Simulation summary

Ni₇Ti₆ (space group I4/mmm)
functional: r²SCAN
net spin moment: 0.00 μB per atom

BaO₄U (space group Pbcm)
functional: r²SCAN
net spin moment: 0.00 μB per atom

AgCuSnTe₃ (space group P2₁/m)
functional: r²SCAN+rVV10
net spin moment: 0.00 μB per atom

InOTi₃ (space group Pm3̄m)
functional: r²SCAN
remark: the magnetic order is undecided
net spin moment: 0.62 μB per atom

Co₆Fe (space group R3̄)
functional: r²SCAN
net spin moment: 1.94 μB per atom

Ag2TiO3 (space group C2/c)
functional: r²SCAN+rVV10
net spin moment: 0.00 μB per atom

N₅ScTi₄ (space group R3̄m)
functional: r²SCAN
net spin moment: 0.00 μB per atom

AsInTeZn (space group I2₁2₁2₁)
functional: r²SCAN
net spin moment: 0.00 μB per atom

rutile-type O₂Ta
functional: r²SCAN
net spin moment: 0.00 μB per atom

S₂Sc₂Te (space group Immm)
functional: r²SCAN
net spin moment: 0.00 μB per atom

ScCo (space group Pm-3m)
functional: r²SCAN
net spin moment: 0.00 μB per atom

B₂MgO₄ (space group C2/c)
functional: r²SCAN
net spin moment: 0.00 μB per atom

Er₂FeGe₄ (space group Amm2)
functional: r²SCAN+rVV10
remark: 4f moments left out
net spin moment: 0.00 μB per atom

Au₃Pd (space group I4/mmm)
functional: r²SCAN
net spin moment: 0.00 μB per atom

ZnMnAl4S8 (space group P-4)
functional: r²SCAN+rVV10
net spin moment: 0.00 μB per atom

CdMg₂O₃ (space group P3̄m1)
functional: r²SCAN0
net spin moment: 0.00 μB per atom

Cu3In3O8 (space group P21/c)
functional: r²SCAN+rVV10
net spin moment: 0.00 μB per atom

ZnIn2GeN4 (space group I-42m)
functional: r²SCAN
net spin moment: 0.00 μB per atom

Cd6MnO8 (space group Fm-3m)
functional: r²SCAN+U
net spin moment: 0.00 μB per atom

O₅Ti₂V (space group Cmcm)
functional: r²SCAN
net spin moment: 0.00 μB per atom

Cu₂NiZn (space group P4/mmm)
functional: r²SCAN
net spin moment: 0.00 μB per atom

Co₉Si₄Y (space group I4/mcm)
functional: r²SCAN
net spin moment: 0.72 μB per atom
measured: net moment 0.114 μB/atom (roughly, at 2 K, from an Arrott plot of magnetisation, on a polycrystal)

SbSc₅Te₄ (space group R3̄m)
functional: r²SCAN
net spin moment: 0.00 μB per atom

BaGa₂Mg₂N₄ (space group P4/m)
functional: HSE
net spin moment: 0.00 μB per atom

Ba₂Nb₁₀O₃₀Sr₃ (space group P1)
functional: r²SCAN
net spin moment: 0.00 μB per atom

As₃Cd₂PSi₂ (space group C2)
functional: HSE
net spin moment: 0.00 μB per atom

Al₈Fe₄Lu (space group I4/mmm)
functional: r²SCAN
net spin moment: 0.53 μB per atom

Al₃AuHf₂ (space group R3̄m)
functional: r²SCAN
net spin moment: 0.11 μB per atom

PbS₂ (space group P6₃mc)
functional: optB86b-vdW
net spin moment: 0.00 μB per atom

AsCoO₃ScSr₂ (space group P4/nmm)
functional: r²SCAN
remark: the magnetic order is undecided
net spin moment: 0.07 μB per atom

FeNi₅ (space group Cmmm)
functional: r²SCAN
net spin moment: 1.11 μB per atom

As₄Ca₅P₄ (space group C2/m)
functional: r²SCAN+rVV10
net spin moment: 0.00 μB per atom